## T-yttrium tantalate (I41/a, no. 88)
r2SCAN+rVV10 results
remark: doubtful: it includes the strain energy of another functional's geometry
ΔEf: -3.64 eV per atom
observed: YTaO4 (M' monoclinic, P2/c): formation enthalpy -2067 kJ/mol (powder, 298 K, oxide melt solution calorimetry with literature oxide enthalpies)